According to vdW-DF-C09, orthorhombic Ir1 Ti1 (space group Cmmm, orthorhombic) (under biaxial strain of -1.5% in the (001) plane) has a volume of 14.4 Å^3/atom. In experiments on unstrained Ir1 Ti1 (P4/mmm), the volume is 15.21 Å³/atom (diffraction).
At the PBEsol level, tetragonal Ag1 O2 Pb1 (space group P4/mmm, tetragonal) shows a volume of 14.9 Å^3/atom.
According to r2SCAN+SOC, rhombohedral Al2 B4 Hf3 (space group R32, rhombohedral) ([1-100] axis strained uniaxially by -1.6%) has a volume of 12.3 Å^3/atom.
At the HSE06 level, orthorhombic Ag4 In1 La1 (space group Cmmm, orthorhombic) shows a volume of 22.3 Å^3/atom.
According to PBEsol, tetragonal Hf2 O8 Pb1 Zr1 (space group I-4, tetragonal) has a volume of 11.5 Å^3/atom.
At the PBEsol level, Be2SnGeP4 (space group I-4) (-0.5% biaxial strain in the (001) plane) shows a volume of 18.3 Å^3/atom.
According to LDA, orthorhombic Bi1 Li1 Rb2 (space group Cmcm, orthorhombic) (under biaxial strain of -1% in the (001) plane) has a volume of 37.2 Å^3/atom.
According to HSE06, tetragonal Cu1 Sn1 Zr2 (space group P4/mmm, tetragonal) has a volume of 19.7 Å^3/atom.